Simulation summary

Ta2Hf3O11 (P-1, #2) | DFT (r2SCAN) | ΔEf -3.3 eV per atom
Ni6Mo2Ta11 (Cmmm, #65) | DFT (r2SCAN) | ΔEf -0.2 eV per atom
GeTe (P213) | r2SCAN+D4 | ΔEf 0.0 eV per atom; vs experimental value: GeTe (R3m): formation enthalpy -33.4 kJ/mol, or -0.173 eV/atom (298 K)
Ni3Si2Te4 (R-3m, #166) | r2SCAN+rVV10 | ΔEf -0.3 eV per atom
Cr5TlTe8 (C2/m, #12) | DFT-PBE | ΔEf -0.2 eV per atom
Rb2GeF6 (P-3m1, #164) | DFT (r2SCAN) | ΔEf -3.0 eV per atom
Ga4Au4Sr (P4/nbm, #125) | DFT (r2SCAN) | ΔEf -0.4 eV per atom
KAg2BaTe4 (I4mm) | r2SCAN+rVV10 | ΔEf -0.9 eV per atom
Pt5BaGe3 (Cmcm, #63) | DFT (r2SCAN) | ΔEf -0.7 eV per atom
SnCo2U2 (P4/mbm, #127), treated as non-magnetic | DFT (r2SCAN) | ΔEf 0.0 eV per atom
SnAg2RaTe4 (C222_1, #20) | r2SCAN+rVV10 | ΔEf -0.6 eV per atom
MnAgSbBr6 (Pnn2, #34) | r2SCAN+U | ΔEf -0.8 eV per atom
NiSi (Pmmn, #59) | r2SCAN+rVV10 | ΔEf -0.4 eV per atom; vs experimental value: NiSi (Pnma): formation enthalpy -86.3 kJ/mol, or -0.447 eV/atom
rock-salt ZrC (Fm-3m, #225) | DFT (r2SCAN) | ΔEf -1.0 eV per atom; vs experimental value: formation enthalpy -47.7 kcal/mol (cubic)
VKRb2Cl5 (P4/mmm, #123) | DFT-PBEsol | ΔEf -1.7 eV per atom
Pd2PrAs2 (I4/mmm, #139) | DFT (r2SCAN) | ΔEf -0.9 eV per atom